Simulation summary

Calculations on GeSi$_2$ [I$\bar{4}$m2, tetragonal] with GLLB-SC yield a harmonic mean of the directional hole effective masses of 0.187 m₀.

Calculations on an ultrathin sheet of molybdenum disulphide with Stillinger-Weber (force field) (remark: without LO-TO splitting) yield a top zone-centre optical mode of 506 cm^-1.

In the lab, ScAlO3 (perovskite, Pnma) shows a density of 4.28 g/cm³. With DFT-PBEsol, we obtain for scandium aluminate [Pm$\bar{3}$m, cubic] a crystal density of 4.222 g/cm^3, an average nearest-neighbour interatomic distance of 1.956 Å, a length of lattice vector a of 3.613 Å and a minimum pair distance r$_{min}$ around Al sites of 1.807 Å.

Calculations on lithium hexafluoroaurate [R$\bar{3}$, rhombohedral] ((0001)-plane biaxial strain: -1.6%) with DFT-r2SCAN (remark: without LO-TO splitting) yield a top zone-centre optical mode of 631 cm^-1.

Measurements on PbTiO3 (P4mm) find a volume of 12.66 Å³/atom (90 K, diffraction). With DFT-PBEsol, we obtain for cubic perovskite PTO a cell volume per atom of 12.0 A^3/atom.

Calculations on W$_4$V$_6$Hf$_3$As [P6$_3$/mmc, hexagonal] with DFT-PBE yield a length of lattice vector a of 8.377 Å and a lattice parameter c of 7.978 Å.

With DFT-PBE, we obtain for Pd$_2$PtFe [Fm$\bar{3}$m, cubic] a DOS near E$_F$ (about ±0.2 eV) of 0.787 states/eV per atom, an average Fermi velocity of 3.096 10⁵ m/s, a degree of spin polarisation around E$_F$ of -21.37 % and a largest on-site spin moment of 3.424 μ_B.

With DFT-PBEsol, we obtain for NbPb$_2$ScO$_6$ [Amm2, orthorhombic] (remark: doubtful) a m$_e$* of 1.01 m₀.

With DFT (LDA), we obtain for Zr$_2$HfN$_3$ [P$\bar{3}$m1, trigonal] a length of lattice vector a of 3.184 Å, a lattice parameter c of 7.817 Å, a crystal density of 9.752 g/cm^3 and an average nearest-neighbour interatomic distance of 2.239 Å.

Calculations on Zr$_5$CN$_4$ [C2/m, monoclinic] ((100)-plane biaxial strain: +1%) with DFT-r2SCAN yield a length of lattice vector a of 10.78 Å, a b-axis lattice constant of 3.298 Å, a lattice parameter c of 8.070 Å, a crystal density of 6.992 g/cm^3, an average nearest-neighbour interatomic distance of 2.286 Å and a minimum first-shell coordination distance d$_{min}$ of C of 2.272 Å.

With MEAM (force field), we obtain for Pt3Fe [P4/mmm] (+1.6% uniaxial strain along [100], other dimensions held) an energy difference ΔE with respect to the unstrained lattice of 3.583 meV per atom and a stress along the uniaxial loading direction (positive for tension) of 4.976 GPa.

With DFT-PBEsol, we obtain for BiCo$_2$CuO$_4$ [C2/m, monoclinic] (remark: without LO-TO splitting) a top zone-centre optical mode of 629 cm^-1.